Calculated properties

1. NaCl-type barium telluride, under biaxial strain of -1% in the (110) plane: GW (G₀W₀@PBE) theoretical bandgap 2.4 eV
2. L10 NiCu (P4/mmm): DFT-r2SCAN formation energy 0.1 eV/atom
3. wurtzite InN (P63mc): DFT-PBEsol bulk modulus B 135 GPa [measured: bulk modulus 139 GPa (wurtzite, X-ray)]
4. trigonal ordered In0.5Al0.5P (P3m1), under biaxial strain of -4.5% in the (0001) plane: DFT-PBEsol average volume per atom 21 Å³/atom
5. fluorite calcium fluoride, [001] axis strained uniaxially by +1%: PET-MAD-S 1.6 (machine-learned potential) average volume per atom 14 Å³/atom [measured: unstrained CaF2 (Fm-3m): volume 13.59 Å³/atom (diffraction)]
6. WC-type NbN (P-6m2), -2% biaxial strain in the (11-20) plane: DFT-PBEsol lowest zone-center optical phonon frequency (negative if imaginary) 548.4 1/cm
7. tetragonal CdMg2S3 (I-4m2): DFT-PBEsol theoretical minimum direct band gap 2.362 eV
8. rock-salt PbTe (Fm-3m): DFT (LDA) Poisson's ratio (Voigt–Reuss–Hill average) 0.255, polycrystalline longitudinal elastic wave velocity vl 3.231 km/s, vt (polycrystal) 1.852 km/s, θD from elastic constants 191.6 K [measured: Poisson's ratio 0.26, longitudinal speed of sound 2910 m/s (300 K, ultrasonic pulse-echo), transverse speed of sound 1610 m/s (rock-salt, ultrasonic), Debye temperature 168 K (rocksalt, single crystal, calorimetric, thermal relaxation calorimetry)]